Mn2WO5 in P-1 | r2SCAN+U | volume 11.9 Å³/atom
ORuTi2 in P4/mmm | r²SCAN | volume 13.4 Å³/atom
monocalcium silicate-walstromite | r²SCAN | volume 12.5 Å³/atom [lab value: volume = 13.36 Å³/atom (diffraction)]
AlB4Co in Pbam | r²SCAN | volume 8.2 Å³/atom
AuCuSe in I41/a | r2SCAN+rVV10 | volume 22.7 Å³/atom
niobium(IV) oxide in P21, no spin | r²SCAN | volume 11.9 Å³/atom [lab value: NbO2 (I41/a): volume = 11.69 Å³/atom (diffraction)]
Mg3Na2Pb2 in P21/m | r²SCAN | volume 25.9 Å³/atom
Mn2Au3Sb3 in Imm2 | r2SCAN+rVV10 | volume 23.4 Å³/atom
MgSn2Y3 in Cmcm | r²SCAN | volume 27.8 Å³/atom
tetragonal iron monosulfide | r²SCAN | volume 19.5 Å³/atom [lab value: volume = 16.98 Å³/atom (diffraction)]
SrAgAuGe in Pmm2 | r²SCAN | volume 23.1 Å³/atom
Cr2Li2Se5Sr in P1 | r²SCAN | volume 21.4 Å³/atom
ordered In0.5Ga1.5O3 in Pbca | r²SCAN | volume 11.8 Å³/atom
phosphorus(V) oxide in I-4 | r²SCAN | volume 13.4 Å³/atom [lab value: P2O5 (Pnma): volume = 11.69 Å³/atom (diffraction)]
HfVZn2 in Pmn21 | r²SCAN | volume 15.8 Å³/atom
indium(II) selenide in P42/m | r2SCAN+rVV10 | volume 35.7 Å³/atom
Fe3MgO4 in P2/m | r2SCAN+U | volume 10.0 Å³/atom
Ca3InP4Ru in Cmc21 | r²SCAN | volume 21.7 Å³/atom
Ag2Cl7Sc in P-1 | r2SCAN+rVV10 | volume 25.0 Å³/atom
Cd2Cu2O5 in Fdd2 | r²SCAN | volume 11.4 Å³/atom
C3N5Y in P21/c | r²SCAN | volume 10.0 Å³/atom
Rh2Se5Si in R-3m | r2SCAN+rVV10 | volume 21.9 Å³/atom
chromium disilicide in Fddd | r²SCAN | volume 11.6 Å³/atom [lab value: CrSi2 (P6422): volume = 12.02 Å³/atom (diffraction)]
N2TiV in P63/mmc | r²SCAN | volume 9.2 Å³/atom